When arsenic triiodide (R-3) (uniaxially strained by +1.6% along [1-100]) is calculated with r2SCAN+D3(BJ), the volume is 39.1 A^3/atom. Measurements on unstrained AsI3 (R-3) find a volume of 40.19 Å³/atom (diffraction). When ordered Ga0.75Al0.25P (Amm2) ((001) biaxial strain, ε∥ = +1.5%, ε⊥ = 0) is calculated with DFT-PBEsol, the static dielectric constant is 12.5. We ran DFT-PBE on ordered Ta0.5Nb0.5N (Imm2) and found that its electron band mass is 0.48 m_e. We ran DFT-r2SCAN on Ga2NP (P-3m1) (at 4.5 GPa) and found that its electronic density of states near the Fermi level (within about 0.2 eV) is 0.257 states/eV per atom. We ran HSE06@PBE on Ba3SrTe4 (Pm-3m) and found that its theoretical electronic band gap is 2.18 eV. We ran DFT-PBEsol on TiSiC2 (P3m1) and found that its lattice constant a is 3.183 Å, its length of lattice vector c is 21.19 Å, its mass per unit volume is 3.570 g cm⁻³ and its average nearest-neighbour interatomic distance is 1.931 Å. When Be4I5Br3 (P1) (-1% biaxial strain in the (001) plane) is calculated with r2SCAN+D3(BJ), the electron band mass is 0.87 m_e. When Ba2MnNiO6 (P4/mmm) is calculated with revPBE, the magnetization M is 0.42 μB per atom.